Simulation summary

We ran HSE06 hybrid DFT on sodium hexafluoroarsenate(V) (Fm-3m, No. 225) and found that its calculated energy band gap is 7.85 eV.
We ran r2SCAN meta-GGA on Al3 N4 Y1 (Pm-3m, No. 221) and found that its calculated energy band gap is 2.19 eV.
We ran HSE06 hybrid DFT on ordered Cd0.5Hg0.5Se (P3m1, No. 156) (uniaxial strain ε = -2.4% along [1-100]) (remark: doubtful: the gap is so narrow that the bands may be crossed or inverted) and found that its calculated energy band gap is 0.06 eV.
We ran revPBE on w-boron nitride (P6_3mc, No. 186) (uniaxial strain ε = -2.4% along [1-100]) and found that its calculated energy band gap is 5.12 eV. Experiment gives unstrained BN (hexagonal, P63/mmc) a band gap of 6.0 eV.
When ordered PbS0.5Te0.5 (R-3m, No. 166) is calculated with TPSS, the calculated energy band gap is 0.50 eV.
We ran GGA-PBEsol on Al2 Ga3 In1 N6 (P3m1, No. 156) (+2% equibiaxial strain in (11-20)) and found that its calculated energy band gap is 0.76 eV.
We ran HSE06 hybrid DFT on ordered Mg0.5Cd0.5Se (P3m1, No. 156) and found that its calculated energy band gap is 2.26 eV.
When ordered Hg0.5Zn0.5Te (P3m1, No. 156) (-0.75% equibiaxial strain in (0001)) is calculated with r2SCAN meta-GGA, the calculated energy band gap is 0.26 eV.
When 4H-carborundum (P6_3mc, No. 186) (-3% equibiaxial strain in (0001)) is calculated with GGA-PBEsol, the calculated energy band gap is 1.82 eV. Experiment gives SiC (4H, P63mc) a band gap of 3.28 eV (p-type).
We ran HSE06 hybrid DFT on a sheet of Ge5 S4 Se4 Sn3 (both in-plane lattice constants changed by +3%) and found that its calculated energy band gap is 1.49 eV.
When Al1 C2 Hf1 (R-3m, No. 166) (+2% equibiaxial strain in (0001)) is calculated with LAK, the calculated energy band gap is 0.00 eV.
We ran HSE06 hybrid DFT on trilithium tantalate (Pmn2_1, No. 31) and found that its calculated energy band gap is 7.03 eV. As measured, Li3TaO4 (alloy, Fm-3m) has a band gap of 4.65 eV.